orthorhombic CrFCl2 [Immm] | PBEsol+DMFT | max. long-lived d moment (PM state): 3.007 μB | largest instantaneous d-shell magnetic moment: 3.144 μB
Rb2PuCl6 [P-3m1] | HSE06 | volume: 32.0 Å^3/atom; vs experimental value: Rb2PuCl6 (P63mc): volume 31.11 Å³/atom (diffraction)
orthorhombic MgScPt4Si2 [Amm2] | PET-OMAD-S (machine-learned potential) (remark: without LO-TO splitting) | highest optical phonon frequency at Γ: 413 1/cm
Y6ScGaN8 [P2/m], -1.5% biaxial strain in the (001) plane | PBEsol (remark: doubtful: the gap is so narrow that the bands may be inverted) | hole effective mass (harmonic mean over directions): 0.348 mₑ
monoclinic SnMoSe4 [C2/m] | rev-vdW-DF2 | density of states within about 0.2 eV of the Fermi energy: 0.648 states/eV per atom
tetragonal Zr2MnAg [P4/mmm], external pressure of 7.5 GPa | HSE06 | volume: 17.2 Å^3/atom
tetragonal V2Pt3 [I4/mmm] | optB88-vdW | calculated energy gap: 0.00 eV
CrB-type NbB, +1.5% (001) biaxial strain | PBEsol | density of states within about 0.2 eV of the Fermi energy: 0.255 states/eV per atom | average Fermi velocity: 5.734 10⁵ m/s | strain-induced change in total energy: 8.773 meV/atom | average in-plane stress (tensile positive): 8.290 GPa
kesterite-type Cu2ZnSnS4, uniaxial [110] strain of -1.2% | HSE06 | lattice constant c: 10.95 Å | D_calc: 4.545 g/cc | mean nearest-neighbor separation: 2.339 Å | d_min(Zn–first shell): 2.347 Å | distance from zinc to the furthest atom in its first coordination sphere: 2.350 Å | mean lateral strain ε_lat: 0.353 %; vs experimental value: unstrained Cu2ZnSnS4 (kesterite, I-4): a = 5.427, c = 10.84 Å; unstrained Cu2ZnSnS4 (tetragonal, I-4): density 4.61 g/cm³
rhombohedral SnSeHBr [R3m] | vdW-DF2 | ΔE_f: 0.11 eV atom⁻¹
trigonal MgCd2HgTe4 [P3m1] | r²SCAN | C13: 25.97 GPa | C33: 68.05 GPa | C44: 11.33 GPa | ν (Hill average): 0.346 | polycrystalline P-wave velocity: 3.179 km/s | transverse acoustic velocity v_T in polycrystalline form: 1.542 km/s
hexagonal Zr5Al3C [P6_3/mcm] | r²SCAN | volume: 18.7 Å^3/atom
Na5InF8 [R-3m], started as R-3m | PBEsol | volume: 15.0 Å^3/atom
monoclinic C4H3BrN2 [P2_1/c], external pressure of 2 GPa | rVV10 | min. optical phonon freq. at Γ (imag. as negative): 29.46 1/cm
rhombohedral Fe3CoSi4 [R3] | HSE12s | magnetic moment per atom: 0.92 μB/atom
orthorhombic Ag3BrI2 [Imm2] | HSE06 | electron band mass: 0.22 mₑ